We ran LDA on B2 ScCu in Pm-3m and found that its cell volume per atom is 15.8 A^3/atom. Experimentally, it has a volume of 17.26 Å³/atom (diffraction).
We ran PBEsol on Ca4BiTe2Br in I4/mmm and found that its elastic stiffness constant C33 is 67.81 GPa, its elastic stiffness constant C44 is 16.09 GPa, its VRH Poisson's ratio is 0.242, its longitudinal sound velocity vl (polycrystalline) is 3.721 km s⁻¹, its vt (polycrystal) is 2.169 km s⁻¹ and its Debye temperature derived from elastic moduli is 228.1 K.
When HgMg3Se3Te in P3m1 (+2.4% biaxial strain in the (11-20) plane, other dimensions held) is calculated with HSE06, the calculated direct gap Eg,dir is 1.101 eV, the ΔE vs. the undeformed cell is 9.891 meV/atom and the average in-plane stress (σxx + σyy)/2 (tensile > 0) is 2.206 GPa.
We ran HSE06 on Mg3HgS3Te in Pmm2 and found that its calculated direct gap Eg,dir is 1.719 eV.
When Sr2NiZnN in P4/mmm is calculated with PBEsol, the elastic stiffness constant C33 is 218.3 GPa, the elastic stiffness constant C44 is 29.97 GPa, the intraband plasma frequency ωp (isotropic average) is 4.564 eV, the ωp (basal plane) is 3.489 eV, the Drude plasma frequency for light polarized along c is 6.176 eV and the orientation-averaged ρλ product is 12.14 10⁻¹⁶ Ω m².
We ran r2SCAN+D3(BJ) on Sb4SeTe5 in C2/m and found that its unit-cell parameter a is 20.67 angstrom, its b is 4.235 angstrom, its c is 7.332 angstrom, its density is 6.274 g cm⁻³, its mean distance to the closest neighbouring atom is 2.997 angstrom and its β (conventional cell) is 96.79 degrees.
When LaAu2In2 in I4/mmm is calculated with MS2 (remark: doubtful: it includes the strain energy of another functional's geometry), the enthalpy of formation is -0.65 eV atom⁻¹.
We ran PBEsol on TaRhRu2 in I-4m2 (on the lattice of TaRhCu2) and found that its mean distance to the closest neighbouring atom is 2.645 angstrom and its average of the 12 shortest interatomic distances from the Ru site is 2.665 angstrom.
We ran LDA on L12 NbZn3 in Pm-3m and found that its density of states within about 0.2 eV of the Fermi energy is 0.332 states/eV per atom, its mean carrier speed at the Fermi energy is 5.645 10⁵ m/s, its Voigt–Reuss–Hill shear modulus is 85.45 GPa, its Hill Young's modulus EH is 215.8 GPa, its elastic stiffness constant C11 is 235.1 GPa and its elastic stiffness constant C12 is 109.8 GPa.
When Rb2CsNbS4 in I-42m is calculated with SevenNet-0 (machine-learned potential) (remark: doubtful: it relaxed to a cell whose proportions differ from the given one's by over 8%), the cell volume per atom is 43.2 A^3/atom.
We ran r²SCAN on BaMgSbH in P3m1 and found that its cell volume per atom is 25.8 A^3/atom.
We ran r²SCAN on Hf2Nb2CN3 in Pmmm and found that its density of states within about 0.2 eV of the Fermi energy is 0.364 states/eV per atom, its Voigt–Reuss–Hill shear modulus is 175.2 GPa, its Hill Young's modulus EH is 437.6 GPa, its VRH Poisson's ratio is 0.249, its longitudinal sound velocity vl (polycrystalline) is 6.917 km s⁻¹ and its vt (polycrystal) is 3.999 km s⁻¹.
We ran r2SCAN+D4 on Mg2BeHgZn2Te3S3 in P1 and found that its hole effective mass (harmonic mean over directions) is 0.415 mₑ.
We ran r²SCAN on Ta2W2Ru in P-1 and found that its density of states within about 0.4 eV of the Fermi energy is 0.696 states/eV per atom.
We ran r²SCAN on TlAsF6 in R-3 (-1.5% biaxial strain in the (11-20) plane) and found that its cell volume per atom is 14.8 A^3/atom.
When ZrAl2 in P6/mmm is calculated with PBEsol, the cell volume per atom is 17.7 A^3/atom.